LAK predicts that the zirconium hafnium oxide Zr4HfO10 (#71) has a computed smallest direct gap of 4.147 eV.

PBE gives Hf2SnSiO8 (#119) a mean electron mass of 0.55 electron masses.

In the lab, Cu2ZnSnSe4 (I-42m) shows a volume of 22.93 Å³/atom (diffraction). PBEsol+D3(BJ) gives CZTSe (#121) a volume of 22 Å³ per atom.

Measurements on MnO2 (rutile, P42/mnm) at ambient pressure find an ordered moment of 2.34 μB (for Mn, neutron scattering). PBE gives manganese dioxide (#102) (under 4 GPa) a hole mass (harmonic mean over directions) of 2.058 m_e and a largest spin moment on one atom of 2.190 μB.

PET-OMat-S (machine-learned potential) predicts that Al4SbAs3 (#215) has a lowest optical phonon at the zone centre (negative if imaginary) of 80.22 cm⁻¹.

Measurements on SnS (Pnma) find a band gap of 1.06 eV (single crystal, 300 K, indirect, XPS and IPES). PBE+SOC gives rock-salt tin(II) sulfide (#225) a computed band gap of 0.2 eV.

r2SCAN predicts that the Hf-Zr-Cu compound HfZr3Cu2 (#10) (+4.5% shear deformation between [001] and [010]) has a density of states within about 0.4 eV of the Fermi level of 0.617 states/eV per atom.

r²SCAN+rVV10 gives CdSiPCl (#156) (remark: doubtful) a density of states within about 0.2 eV of the Fermi level of 0.172 states/eV per atom.

PBE gives ScBN2 (#156) (remark: doubtful) a hole mass (harmonic mean over directions) of 1.136 m_e.

PBEsol gives the titanium tungsten silicide TiWSi4 (#22) (biaxially strained by +1.6% in the (001) plane) a computed band gap of 0.0 eV.

r2SCAN predicts that Li2ScYS4 (C2/m) (on the lattice of Li2ScBiS4) (remark: doubtful) has a hole mass (harmonic mean over directions) of 0.978 m_e.

optB86b-vdW predicts that the magnesium aluminum tin oxide MgAl2SnO6 (#155) has a hole mass (harmonic mean over directions) of 0.690 m_e.

In experiments on Si0.5Ge0.5 (alloy, amorphous), the optical gap is 1.43 eV (film, hydrogenated a-Si,Ge:H, about 50 at.% Ge, magnetron sputtered, Tauc plot). GW (G₀W₀@PBE) predicts that SiGe (Pmna) has a computed band gap of 0.9 eV.

HSEsol predicts that a 2D form of tungsten molybdenum selenide WMoSe4 has an electron affinity of 3.7 eV.

PBE gives the Fe-Co-Pd compound FeCoPd2 (#225) (in the FeCoMn2 lattice) a net moment of 1.3 μB per atom.

HSE06@PBE gives the silver bismuth fluoride AgBiF4 (#166) a computed smallest direct gap of 4.249 eV.

r2SCAN gives a sheet of ScTeCl (+2% uniaxial strain along a shortest lattice vector) an electron affinity of 4.9 eV.

PBEsol predicts that the lanthanum indium carbide La3InC (#221) has a bulk modulus of 60 GPa.

Experimentally, Li2AgSb (F-43m) has a volume of 17.83 Å³/atom (diffraction). PBEsol gives Li2AgSb (F-43m) a volume of 18 Å³ per atom.

PBE0@PBE predicts that the cesium rubidium fluoride Cs2RbF3 (#139) (biaxially strained by -1.2% in the (110) plane) has a computed smallest direct gap of 8.181 eV.

PET-OMat-S (machine-learned potential) predicts that the silver zinc oxide Ag2ZnO2 (#14) (biaxially strained by +2% in the (100) plane) has a volume of 15 Å³ per atom.

r2SCAN predicts that the Nb-Ag compound NbAg (#187) has a density of states within about 0.2 eV of the Fermi level of 0.771 states/eV per atom and a mean Fermi velocity of 5.805 10⁵ m/s.

PBE predicts that SnSi2O6 (#5) (under 9 GPa) has a longest distance from Si to its first shell of neighbours of 1.645 Å and a change in volume of -19.02 %.

HSE06@PBE gives cesium strontium chloride (#63) (biaxially strained by -0.75% in the (100) plane) a computed smallest direct gap of 6.835 eV.